DFT results

[PET-OMat-S (machine-learned potential)] ZrWC₂ in #174 (remark: without LO-TO splitting): highest zone-center phonon frequency = 812 cm⁻¹
[GGA-PBEsol] Y6C3Se2S in C2/m, +0.5% biaxial strain in the (001) plane (remark: without LO-TO splitting): highest zone-center phonon frequency = 450 cm⁻¹
[PET-MAD-S 1.6 (machine-learned potential)] SnTi₂ in #194, under 12 GPa (remark: without LO-TO splitting): highest zone-center phonon frequency = 319 cm⁻¹
[PET-MAD-S 1.6 (machine-learned potential)] AuCa₃N in #221, uniaxially strained by +2.4% along [001] (remark: without LO-TO splitting): highest zone-center phonon frequency = 357 cm⁻¹
[r²SCAN] Cd2PbS2Te in P3m1, on the lattice of Cd2HgS2Te (remark: without LO-TO splitting): highest zone-center phonon frequency = 316 cm⁻¹
[r²SCAN] Ca4GeS5 in I4, at 2 GPa (remark: without LO-TO splitting): highest zone-center phonon frequency = 271 cm⁻¹
[PET-MAD-S 1.6+D3(BJ) (machine-learned potential)] Bi₄Sb₂S₃ in #164 (remark: without LO-TO splitting): highest zone-center phonon frequency = 220 cm⁻¹
[PBEsol+D3] Al₂GaP₂Sb in #119 (remark: without LO-TO splitting): highest zone-center phonon frequency = 419 cm⁻¹
[PET-OMAD-S+D3(BJ) (machine-learned potential)] GaAlMg₃Se₆ in #160 (remark: without LO-TO splitting): highest zone-center phonon frequency = 369 cm⁻¹
[GGA-PBEsol] NiCu₃Ru₄P₄ in #215 (remark: without LO-TO splitting): highest zone-center phonon frequency = 425 cm⁻¹
[GGA-PBEsol] burnt lime (CaO) (remark: without LO-TO splitting): highest zone-center phonon frequency = 273 cm⁻¹ [experiment: highest zone-centre phonon 295 cm⁻¹ (infrared dielectric response)]
[r²SCAN] Al₂PtHf₆ in #189, under 4 GPa (remark: without LO-TO splitting): highest zone-center phonon frequency = 333 cm⁻¹
[r²SCAN] Ca2Co4B4ON in Cmmm, +2.4% uniaxial strain along [100], other dimensions held (remark: without LO-TO splitting): highest zone-center phonon frequency = 1140 cm⁻¹
[GGA-PBEsol] ordered Sn₀.₃₇₅Ge₀.₆₂₅ in #8, (001) plane strained biaxially by +3% (remark: without LO-TO splitting): highest zone-center phonon frequency = 242 cm⁻¹
[r²SCAN] Cd₆MgSe₆Te in #160 (remark: without LO-TO splitting): highest zone-center phonon frequency = 315 cm⁻¹
[GGA-PBEsol] AgFr₄Br₃ in #65 (remark: without LO-TO splitting): highest zone-center phonon frequency = 77 cm⁻¹
[PET-MAD-S 1.6+D3(BJ) (machine-learned potential)] ZnSbInS₄ in #74 (remark: without LO-TO splitting): highest zone-center phonon frequency = 345 cm⁻¹
[GGA-PBEsol] Mo5RuRhAl in Pmm2 (remark: without LO-TO splitting): highest zone-center phonon frequency = 363 cm⁻¹
[r²SCAN] MgCa₃O₄ in #65 (remark: without LO-TO splitting): highest zone-center phonon frequency = 536 cm⁻¹
[HSE] Ba₂O in #129 (remark: without LO-TO splitting): highest zone-center phonon frequency = 332 cm⁻¹
[GGA-PBEsol] ZrNiF₆ in #225, +1.5% (001) biaxial strain, out-of-plane dimension fixed (remark: without LO-TO splitting): highest zone-center phonon frequency = 632 cm⁻¹
[r²SCAN] AgGeP in #160, with the lattice vectors of AuGeP (remark: without LO-TO splitting): highest zone-center phonon frequency = 446 cm⁻¹
[HSE] wurtzite ZnO in P63mc, +1.5% shear strain between [1-100] and [11-20] (remark: without LO-TO splitting): highest zone-center phonon frequency = 549 cm⁻¹ [experiment: ZnO (P63mc): highest zone-centre phonon 552 cm⁻¹ (the silent B1 mode, at 10 K, by inelastic neutron scattering, on a single crystal)]
[GGA-PBEsol] AlWTi in #63 (remark: without LO-TO splitting): highest zone-center phonon frequency = 354 cm⁻¹